Simulation summary

* NaInBiH (P63mc): LDA atomic volume 24.0 Å³/atom
* lead hafnium selenide (PbHfSe$_{3}$) (Amm2): SCAN atomic volume 28.7 Å³/atom
* intermetallic Rh$_{6}$PdCu (C2/m): PBEsol atomic volume 13.4 Å³/atom
* C4H12F4O2Se2Sn2 (P-1), at 2 GPa: PET-OMat-S+D3(BJ) (machine-learned potential) atomic volume 10.7 Å³/atom
* intermetallic Fe$_{5}$Al$_{3}$ (Im$\bar{3}$m), (001) plane strained biaxially by +1%: r2SCAN (remark: doubtful) atomic volume 12.2 Å³/atom
* manganese boride (Mn$_{2}$B) (I4/mcm), (001) plane strained biaxially by +1.5%: MACE-MPA-0 (machine-learned potential) atomic volume 9.0 Å³/atom [observed: unstrained Mn2B (I4/mcm): volume 9.29 Å³/atom (diffraction)]
* aluminum tin oxide (AlSnO$_{3}$) (P$\bar{3}$1m): vdW-DF3-opt1 atomic volume 13.9 Å³/atom
* Eu3HgSTe3 (R3m): r2SCAN atomic volume 31.4 Å³/atom
* C$_{5}$H$_{5}$BrIN (P2$_{1}$/m): rVV10 atomic volume 14.4 Å³/atom
* intermetallic Ru$_{5}$NiAl$_{6}$ (Cmmm): PET-OMat-S (machine-learned potential) atomic volume 13.3 Å³/atom
* beryllium tin lead arsenide (Be$_{2}$SnPbAs$_{4}$) (I$\bar{4}$), at a pressure of 3 GPa: r2SCAN atomic volume 21.9 Å³/atom
* cadmium zinc telluride (Cd$_{3}$ZnTe$_{4}$) (R3m): HSE06 atomic volume 33.8 Å³/atom
* gold tantalum chloride (AuTaCl$_{6}$) (R$\bar{3}$): PBEsol atomic volume 23.6 Å³/atom
* Ag$_{3}$PS$_{4}$ (P$\bar{4}$3m): PBEsol atomic volume 20.9 Å³/atom [observed: Ag3PS4 (Pmn21): volume 21.32 Å³/atom (diffraction)]
* Ca2HfTiO6 (I4/m): HSE06 atomic volume 12.0 Å³/atom
* intermetallic Ru$_{2}$CoAl$_{4}$ (P4/mmm): HSE06 atomic volume 13.9 Å³/atom
* S$_{3}$Se$_{2}$Sn$_{3}$Te (P3m1), (0001) plane strained biaxially by +0.8%: r2SCAN+D3(BJ) atomic volume 25.8 Å³/atom
* CrIn$_{2}$S$_{2}$Se$_{2}$ (Imma), antiferromagnetic order between adjacent (110) planes: PBEsol atomic volume 23.0 Å³/atom
* Ge$_{2}$O$_{6}$SnZn (R3), ordering with R3 symmetry, 100% of pairs unlike: r2SCAN atomic volume 10.5 Å³/atom
* intermetallic MoFeIr$_{2}$ (P4/mmm): PBEsol atomic volume 13.3 Å³/atom
* CdSeSnTe (P2$_{1}$/m): rev-vdW-DF2 atomic volume 28.9 Å³/atom
* Se (C2/c), (001) plane strained biaxially by +1%: rev-vdW-DF2 atomic volume 28.9 Å³/atom [observed: unstrained Se (P21/c): volume 29.81 Å³/atom (299 K, diffraction)]
* intermetallic TiMnIrSn (F$\bar{4}$3m): MACE-MPA-0 (machine-learned potential) atomic volume 15.6 Å³/atom
* Ba2DyBiO6 (Fm-3m), at 8 GPa: PET-OMat-S (machine-learned potential) atomic volume 15.6 Å³/atom [observed: Ba2DyBiO6 (Fm-3m) at ambient pressure: volume 15.81 Å³/atom (diffraction)]